DFT results

Pb3SSeTe (P3m1, no. 156) / DFT-r2SCAN / average volume per atom: 39.2 Å3/atom
TaV<sub>2</sub>Ga (#123) / PET-OMAD-S (machine-learned potential) / polycrystalline shear modulus in the Voigt-Reuss-Hill approximation: 64.93 GPa / Young's modulus (Voigt–Reuss–Hill average): 171.9 GPa / C11: 225.6 GPa / C12: 158.3 GPa / C13: 105.2 GPa / C33: 277.6 GPa
SrYAuSeTe<sub>2</sub> (#63) / WC (remark: doubtful: it includes the strain energy of another functional's geometry) / E<sub>form</sub>: -1.28 eV/atom
Zr<sub>2</sub>Ta<sub>2</sub>C<sub>3</sub>Si (#44) / PET-MAD-S 1.6 (machine-learned potential) / bulk modulus B: 221 GPa
Sc<sub>4</sub>Zn<sub>3</sub>AgSn<sub>4</sub> (#44) / DFT-PBEsol / E<sub>form</sub>: -0.49 eV/atom
LiAgTa<sub>2</sub>O<sub>6</sub> (#146) / r2SCAN+D3(BJ)-ATM / average volume per atom: 11.4 Å3/atom
Ta<sub>2</sub>W<sub>2</sub>Re (#107) / r2SCAN+SOC / E<sub>form</sub>: -0.22 eV/atom
MgCuInSn (P3m1) / DFT-PBEsol / C33: 123.2 GPa / C44: 31.63 GPa / direction-averaged Drude plasma frequency: 5.686 eV / Drude ħω_p (ab-plane component): 5.772 eV / c-axis Drude plasma frequency: 5.510 eV / directionally averaged resistivity–mean free path product: 15.30 10⁻¹⁶ Ω m²
LaNi2In2B (P4/mmm) / DFT-r2SCAN / N(E) within ~0.2 eV of E<sub>F</sub>: 0.606 states/eV per atom
ZrTi (#123) / DFT-r2SCAN / average volume per atom: 20.3 Å3/atom
HfIrRhSn (#119) / DFT-r2SCAN / average volume per atom: 16.8 Å3/atom
Au<sub>2</sub>SiSe<sub>3</sub> (#9) / DFT-r2SCAN / effective mass of electrons: 0.67 m0
Cd<sub>5</sub>SSe<sub>3</sub>Te (#160), ε_[11-20] = -2.4%, uniaxial / DFT-PBEsol / lowest optical-branch frequency at the BZ center (negative for an imaginary mode): 20.67 1/cm
BeAl<sub>2</sub>TeSe<sub>3</sub> (#1) / r2SCAN+rVV10 / E<sub>form</sub>: -0.85 eV/atom
FeRhNi4 (Amm2) / DFT-PBEsol / a: 4.073 Å / lattice parameter b: 7.550 Å / c: 4.360 Å / ρ<sub>calc</sub>: 9.749 g/cm³ / mean distance to the closest neighbouring atom: 2.486 Å
Ca6MgCd3Ga2 (I4mm) / SevenNet-0 (machine-learned potential) / lowest optical-branch frequency at the BZ center (negative for an imaginary mode): 36.36 1/cm
HfSn2GeO8 (Pmmm) / DFT-r2SCAN / E<sub>form</sub>: -2.26 eV/atom
Zn<sub>2</sub>Ge (#225), at the lattice parameters of Zn<sub>2</sub>Si / DFT-r2SCAN / N(E) within ~0.2 eV of E<sub>F</sub>: 0.168 states/eV per atom / average v<sub>F</sub>: 10.36 10⁵ m/s
CaO4Br2 (Ccce), on the lattice of SrO4Br2 / BLYP+D3(BJ) (remark: without LO-TO splitting) / highest optical phonon frequency at Γ: 669 1/cm
Ag<sub>8</sub>SF<sub>6</sub> (#148), biaxial ε<sub>∥</sub> = +1.5%, (10-10) plane / SG4 / average volume per atom: 15.7 Å3/atom
Ba<sub>2</sub>SrCaSb<sub>2</sub> (#115) / HISS / C44: 7.49 GPa / ν<sub>VRH</sub>: 0.300 / isotropic aggregate V<sub>P</sub>: 3.117 km/s / polycrystalline shear wave velocity: 1.666 km/s / Debye temperature Θ<sub>D</sub> from the average sound velocity: 163.2 K
NiWO<sub>4</sub> (#13) / DFT-HSE06 (remark: not the ground state) / lowest optical-branch frequency at the BZ center (negative for an imaginary mode): 95.59 1/cm
TlAsF<sub>6</sub> (#148) / DFT-HSE06 / computed E<sub>gap</sub>: 6.71 eV
VTe<sub>2</sub> (#187), at the lattice parameters of MoTe<sub>2</sub> / vdW-DF-cx / magnetic moment: 0.30 μB/atom
Cd<sub>4</sub>Zn<sub>3</sub>S<sub>5</sub>Te<sub>2</sub> (#160), biaxial ε<sub>∥</sub> = +0.5%, (0001) plane / Stillinger-Weber (force field) / lowest optical-branch frequency at the BZ center (negative for an imaginary mode): 29.83 1/cm
zinc-blende InSb (F-43m), +1.2% uniaxial strain along [110] / DFT-HSE06 (remark: doubtful: the gap is so narrow that the bands may be crossed or inverted) / computed smallest direct gap: 0.089 eV [lab value: unstrained InSb (F-43m): band gap 0.17 eV (298 K)]
Pd<sub>3</sub>InSnBi (#146), at the lattice parameters of Au<sub>3</sub>InSnBi / DFT-r2SCAN (remark: without LO-TO splitting) / highest optical phonon frequency at Γ: 141 1/cm
Si<sub>4</sub>GeSn<sub>3</sub> (#35) / DFT (LDA) / N(E) within ~0.2 eV of E<sub>F</sub>: 0.024 states/eV per atom / polycrystalline shear modulus in the Voigt-Reuss-Hill approximation: 44.38 GPa / Young's modulus (Voigt–Reuss–Hill average): 109.7 GPa / ν<sub>VRH</sub>: 0.236 / estimated Vickers hardness (empirical correlation): 6.701 GPa / isotropic aggregate V<sub>P</sub>: 5.280 km/s
CoNiCd<sub>2</sub> (#123) / PET-OMat-S (machine-learned potential) / bulk modulus B: 105 GPa
Ru<sub>7</sub>Pd (#229) / DFT-PBEsol (remark: without LO-TO splitting) / highest optical phonon frequency at Γ: 241 1/cm
B2 VRu (#221), ε_[111] = +1.5%, uniaxial / DFT-PBEsol / average volume per atom: 13.2 Å3/atom [lab value: unstrained VRu (Pm-3m): volume 13.50 Å³/atom (diffraction)]
Fr4ClBr3 (Pm-3m) / DFT-PBEsol / polycrystalline shear modulus in the Voigt-Reuss-Hill approximation: 5.46 GPa / Young's modulus (Voigt–Reuss–Hill average): 14.32 GPa / C11: 30.01 GPa / C12: 4.06 GPa / C44: 2.78 GPa